Simulation summary

Mo5N6W (C2/m, #12), uniaxial [001] strain of +2%
functional: PBEsol
calculated bandgap energy: 0.00 eV

CsCl-type MnHg (Pm-3m), +1.5% biaxial strain in the (111) plane
functional: PBE
mean atomic volume: 18.5 Å3/atom
experiment: unstrained MnHg (Pm-3m): volume 18.38 Å³/atom (diffraction)

magnesium dichloride (P4_2/mnm, #136), -1% equibiaxial strain in (001)
functional: MACE-MPA-0 (machine-learned potential)
total energy per atom referenced to zero strain: 0.772 meV atom⁻¹
mean in-plane stress σ∥ (positive = tensile): -0.562 GPa

germanium difluoride (Pnma, #62), uniaxial [010] strain of -1.5%
functional: vdW-DF
electron effective mass: 1.01 mₑ

TiNi2In (Fm-3m)
functional: rev-vdW-DF2
mean atomic volume: 14.1 Å3/atom

AgDyO2 (I4_1/amd, #141)
functional: SevenNet-0 (machine-learned potential)
remark: without LO-TO splitting
highest Γ-point phonon frequency: 400 cm^-1

O5WZr (I4mm, #107), at 15 gigapascals
functional: vdW-DF-cx
calculated Eg (direct): 1.616 eV

Li2MgNb2O7 (I4/mmm)
functional: SevenNet-l3i5 (machine-learned potential)
mean atomic volume: 12.1 Å3/atom

lanthanum copper oxysulfide (P4/nmm, #129)
functional: PBE
ρ: 6.091 g/cm3
mean nearest-neighbour distance: 2.394 Å
lattice constant a: 3.996 Å
c-axis length: 8.556 Å
avg. NN distance at the S site (4 neighbors): 2.421 Å
experiment: density 6.14 g/cm³ (measured density), a = 3.999, c = 8.522 Å (polycrystal, X-ray diffraction)

AlInPSb (Pmm2, #25)
functional: PBEsol
electronic density of states near the Fermi level (within about 0.2 eV): 0.366 states/eV per atom
mean magnitude of the group velocity on the Fermi surface: 9.432 10⁵ m/s

GeNi4Si3 (Pm, #6), +2% equibiaxial strain in (001)
functional: PBE
maximum first-shell Ni–neighbour separation r_max: 2.876 Å
εzz (z normal to the (001) plane): -1.848 %

SiSe2 (Ibam), +1.5% biaxial strain in the (100) plane
functional: PET-OMat-S+D3(BJ) (machine-learned potential)
mean atomic volume: 27.7 Å3/atom
experiment: unstrained SiSe2 (Ibam): volume 28.25 Å³/atom (diffraction)